Computed values

| Formula | Symmetry | System | measured | Functional | Remark | Highest phonon wavenumber at q = 0 (without LO–TO splitting) [cm-1] |
|---|---|---|---|---|---|---|
| SrSbAsO₆ | P312, #149 | - | - | r2SCAN | without LO-TO splitting | 708 |
| InS | R3̄m, #166 | - | InS (Pnnm): highest zone-centre phonon 317.6 cm⁻¹ (single crystal, 300 K, Raman scattering) | SevenNet-0+D3(BJ) (machine-learned potential) | without LO-TO splitting | 307 |
| CrCuSe₂ | R3m, #160 | pressure: 5 GPa | - | PBEsol | without LO-TO splitting | 300 |
| TiSTe | P-3m1 | -1.5% biaxial strain in the (0001) plane | - | rVV10 | without LO-TO splitting | 348 |
| V2WB6 | R-3m | - | - | HISS | without LO-TO splitting | 953 |
| Sc₂RbF₇ | Cmmm, #65 | - | - | PET-MAD-S 1.6 (machine-learned potential) | without LO-TO splitting | 523 |
| HfZrO4 | P-4m2 | - | - | PBEsol | without LO-TO splitting | 656 |
| HfSi2O6 | Cm | on the lattice of HfTi2O6 | - | PBEsol | without LO-TO splitting | 720 |
| AlAgO₂ | Pna2₁, #33 | ε_[001] = +4.5%, uniaxial | unstrained AlAgO2 (3-layer polytype, R-3m): highest zone-centre phonon 711 cm⁻¹ (powder, Raman) | PBEsol | without LO-TO splitting | 809 |
| SnZn₂SeS₃ | Cm, #8 | - | - | PBEsol | without LO-TO splitting | 334 |
| W₇Ta | P4/mmm, #123 | - | - | PET-OMAD-S (machine-learned potential) | without LO-TO splitting | 209 |
| BiScNa₂S₄ | P2/m, #10 | - | - | PBEsol | without LO-TO splitting | 286 |
| wolframite-type InVO4 | P2/c | +3% biaxial strain in the (001) plane, other dimensions held | unstrained InVO4 (Cmcm): highest zone-centre phonon 918 cm⁻¹ (Raman) | PBEsol | without LO-TO splitting | 757 |
| Cd₂Cs₂SPo₂ | C2/m, #12 | ε_[001] = +2%, uniaxial | - | PBEsol | without LO-TO splitting | 313 |
| In₂AuSrGe | I4mm, #107 | ε_[110] = +1%, uniaxial | - | HSE06 | without LO-TO splitting | 209 |
| Ga₂Ge₂O₇ | C2/m, #12 | - | - | r2SCAN | without LO-TO splitting | 1088 |
| AgBa₂As | R3m, #160 | - | - | PET-OMat-S (machine-learned potential) | without LO-TO splitting | 127 |
| Ta5Rh | P4/mmm | -2% biaxial strain in the (001) plane | - | r2SCAN | without LO-TO splitting | 196 |
| Ag₂MgSiTe₄ | I4̄2m, #121 | biaxial ε∥ = -2%, (100) plane | - | r2SCAN | without LO-TO splitting | 352 |
| NbTa₂K₃O₉ | Cmmm, #65 | - | - | PBEsol | without LO-TO splitting | 863 |
| InTlThF₆ | P6̄, #174 | biaxial ε∥ = -1.5%, (0001) plane | - | HSE06 | without LO-TO splitting | 449 |
| FeMn₅ | P6̄2m, #189 | - | - | HSE06 | without LO-TO splitting | 275 |
| GaAl₃O₆ | Pc, #7 | ε_[010] = +2%, uniaxial | - | r2SCAN | without LO-TO splitting | 769 |
| Mg2LaHgP3 | P63/mmc | +2.4% uniaxial strain along [11-20], other dimensions held | - | CHGNet 0.3.0 (machine-learned potential) | without LO-TO splitting | 282 |
| SrRbCO₃F | P6̄m2, #187 | biaxial ε∥ = +1%, (101̄0) plane | - | r²SCAN+D3(BJ)-ATM | without LO-TO splitting | 1450 |
| RbCl₂ | C2/m, #12 | in the unit cell of CsCl₂ | - | r2SCAN | without LO-TO splitting | 368 |
| AlRhRuNb | I4̄m2, #119 | in the unit cell of NbRuNiAl | - | SevenNet-l3i5 (machine-learned potential) | without LO-TO splitting | 316 |
| TiZr₂HfN₄ | Pmmm, #47 | - | - | SevenNet-l3i5 (machine-learned potential) | without LO-TO splitting | 541 |
| MoTiSe₄ | P6̄m2, #187 | - | - | BEEF-vdW | without LO-TO splitting | 325 |
| Pb₂CuNi | P3̄m1, #164 | in the unit cell of NiCuSb₂ | - | PET-OMat-S (machine-learned potential) | without LO-TO splitting | 224 |
| SnIn₂GeTe₄ | P2/m, #10 | - | - | HSE06 | without LO-TO splitting | 137 |
| Ni₂FeTe₄ | C2/m, #12 | - | - | PBEsol | without LO-TO splitting | 214 |